DFT results

Compound, Symmetry, Case, Method, Remark, Result, expt.
cubic perovskite lead metastannate, -, -, DFT-PBEsol, -, average volume per atom 13.5 A^3/atom, PbSnO3 (Fd-3m): volume = 15.39 Å³/atom (diffraction)
ordered Hf0.2Zr0.4Ti0.4N, R-3m, -, rSCAN, doubtful: it includes the strain energy of another functional's geometry, formation energy from the elements -1.97 eV atom⁻¹, -
CuZn3O4, P3m1, -, MACE-MPA-0 (machine-learned potential), -, formation energy from the elements -1.30 eV atom⁻¹, -
cobalt arsenide, Pnma, "biaxial ε∥ = -3%, (001) plane", DFT-PBE, -, density of electronic states g(E) within roughly 0.2 eV on either side of the Fermi level 0.571 states/eV per atom; electron spin polarization in an energy window around EF 20.35 %; maximum local spin moment 0.302 μB; mean in-plane normal stress in the tension-positive convention -8.968 GPa, -